Computed values

PBEsol run on molybdenum(IV) oxide, nanosheet, under an in-plane biaxial strain of +2% finished: conduction band minimum below the vacuum level = 5.91 eV
PBE run on Mn6RuPtC2 [P4/mmm], on the lattice of Mn6RuPtN2 (remark: doubtful) finished: magnetic moment per atom = 0.91 μ_B/atom
PBEsol run on SnV3Ge4 [#215] finished: magnetic moment per atom = 0.35 μ_B/atom
PBE run on SnSiC2 [#115], +0.8% uniaxial strain parallel to [100] finished: atomic volume = 13.2 A^3/atom
RPBE+D3 run on Sr3NCl3 [Pm-3m] finished: calculated electronic band gap = 1.48 eV
PBEsol run on ruthenia [#136], biaxial ε∥ = +2.4%, (001) plane finished: lattice constant a = 4.576 Å, c lattice constant = 3.034 Å, calculated density = 6.956 g/cm^3, average nearest-neighbor distance ⟨dNN⟩ = 1.964 Å, d_min(Ru–first shell) = 1.964 Å, distance from ruthenium to the furthest atom in its first coordination sphere = 1.980 Å [lab value: unstrained RuO2 (P42/mnm): a = 4.497, c = 3.105 Å (powder); unstrained RuO2 (tetragonal, P42/mnm): density 7.05 g/cm³ (298 K)]
PBE+D3(BJ) run on Ga3P2As [P3m1], +3% shear strain between [11-20] and [0001] finished: hole effective mass (harmonic mean over directions) = 0.183 m₀
PBEsol run on wurtzite SiGe [P63mc] finished: calculated electronic band gap = 0.35 eV [lab value: Si0.5Ge0.5 (alloy, amorphous): optical gap 1.43 eV (film, hydrogenated a-Si,Ge:H, about 50 at.% Ge, magnetron sputtered, Tauc plot)]